When Y2Se3 (yttrium sesquiselenide) (R-3c) is calculated with HSE06, the volume is 28.8 Å³/atom.
We ran HSE06 on ScRhNiHg (F-43m) and found that its volume is 15.8 Å³/atom.
When dolomite-type BaB2SnO6 (-1% (0001) biaxial strain) is calculated with r²SCAN, the volume is 12.9 Å³/atom.
When Ti2Se (P4/nmm) is calculated with PBEsol, the volume is 17.2 Å³/atom. When Ti2Se (Pnnm) is measured, the volume is 16.46 Å³/atom (diffraction).